Simulation summary

r2SCAN, harmonic predicts that KN3 [P4/mmm] has a softest optical mode frequency at the Γ point (r2SCAN, negative for an unstable mode) of 86 cm^-1, a max. phonon frequency at q = 0 (r2SCAN, without NAC) of 2155 cm^-1, a lowest phonon frequency at cell-doubling wave vectors from r2SCAN (negative values denote imaginary modes) of -33 cm^-1, a largest-magnitude imaginary frequency in the r2SCAN phonon spectrum (shown as negative, 0 if none) of -33 cm^-1 and a highest phonon frequency calculated with r2SCAN of 2236 cm^-1. In the lab, KN3 (I4/mcm) shows a highest zone-centre phonon of 2030 cm⁻¹ (powder, IR spectroscopy).
r2SCAN, harmonic gives tetragonal beryllium arsenide [I-42d] a softest optical mode frequency at the Γ point (r2SCAN, negative for an unstable mode) of 102 cm^-1, a max. phonon frequency at q = 0 (r2SCAN, without NAC) of 600 cm^-1, a lowest phonon frequency at cell-doubling wave vectors from r2SCAN (negative values denote imaginary modes) of 70 cm^-1, a largest-magnitude imaginary frequency in the r2SCAN phonon spectrum (shown as negative, 0 if none) of 0 cm^-1, a highest phonon frequency calculated with r2SCAN of 604 cm^-1 and an average phonon frequency (r2SCAN) of 314 cm^-1.
r2SCAN, harmonic gives cubic Tl3TaS4 [I-43m] a softest optical mode frequency at the Γ point (r2SCAN, negative for an unstable mode) of 25 cm^-1, a max. phonon frequency at q = 0 (r2SCAN, without NAC) of 428 cm^-1, a lowest phonon frequency at cell-doubling wave vectors from r2SCAN (negative values denote imaginary modes) of -8 cm^-1, a largest-magnitude imaginary frequency in the r2SCAN phonon spectrum (shown as negative, 0 if none) of -8 cm^-1 and a highest phonon frequency calculated with r2SCAN of 429 cm^-1.
r2SCAN, harmonic predicts that tetragonal Ra2AcSbO6 [I4/m] has a softest optical mode frequency at the Γ point (r2SCAN, negative for an unstable mode) of -2 cm^-1, a max. phonon frequency at q = 0 (r2SCAN, without NAC) of 709 cm^-1, a lowest phonon frequency at cell-doubling wave vectors from r2SCAN (negative values denote imaginary modes) of 45 cm^-1 and a highest phonon frequency calculated with r2SCAN of 709 cm^-1.